Calculated properties

r2SCAN meta-GGA predicts that ZrTiB4 [Pbam, No. 55] has a V/N of 9.8 A^3/atom. G₀W₀@r2SCAN, before the exciton predicts that MgH(BH4) [I212121, No. 24] has a calculated fundamental gap from G0W0 without electron–hole interaction of 7.17 eV. When SbOF (Pnma) is measured, the volume is 16.62 Å³/atom (diffraction). r2SCAN meta-GGA gives L-SbOF [Pnma, No. 62] a V/N of 16.9 A^3/atom. Experiment gives ZnV2O6 (C2/m) a band gap of 2.09 eV (powder, diffuse reflectance). r2SCAN+U gives brannerite-type ZnV2O6 a calculated band gap of 2.65 eV.